HSE06 predicts that Mg$_2$AgAuIn$_2$Te$_6$ [P1] has a volume of 33.7 Å^3/atom.

In the lab, NiMn (P4/mmm) shows a volume of 11.89 Å³/atom (diffraction). r2SCAN gives NiMn [P2/m] (remark: doubtful: it relaxed to a cell whose proportions differ from the given one's by over 8%) a volume of 12.5 Å^3/atom.

HSE06 predicts that KScSe2 [R3m] has a volume of 26.3 Å^3/atom.

PBEsol predicts that CoNi$_5$Cu$_{10}$ [Cmmm] has a volume of 10.9 Å^3/atom.

MACE-MPA-0 (machine-learned potential) gives Ba2Ag2AsSb [Amm2] a volume of 30.2 Å^3/atom.

SevenNet-l3i5 (machine-learned potential) predicts that HfIr8 [I4/mmm] has a volume of 15.0 Å^3/atom.

HSE06 gives Sc$_6$CuTeSe [P$\bar{6}$] a volume of 21.0 Å^3/atom.

r2SCAN gives Mn$_2$Pd$_3$Ag$_4$Au$_2$ [C2/m] a volume of 16.2 Å^3/atom.

r2SCAN gives Cu$_2$ZnSiTe$_4$ [P1] a volume of 26.6 Å^3/atom.

PET-OMat-S (machine-learned potential) predicts that CoPd$_2$NiGe$_8$ [C2] has a volume of 16.4 Å^3/atom.

PET-OMat-S (machine-learned potential) gives HfTiCoIn [P4mm] a volume of 17.5 Å^3/atom.

SevenNet-0 (machine-learned potential) predicts that UNi$_2$In [Fm$\bar{3}$m] has a volume of 17.0 Å^3/atom.

HSE06 gives Ba$_3$Mo$_2$O$_9$ [R$\bar{3}$c] a volume of 14.8 Å^3/atom.

rigid-ion Morse (force field) predicts that ordered Ge$_{0.5}$Si$_{0.5}$O$_2$ [P$\bar{4}$2$_1$m] has a volume of 8.9 Å^3/atom.

SevenNet-0 (machine-learned potential) gives Pd$_5$Sn [Cmmm] a volume of 16.2 Å^3/atom.

rVV10 predicts that HfSnS$_4$ [Pmc2$_1$] has a volume of 23.5 Å^3/atom.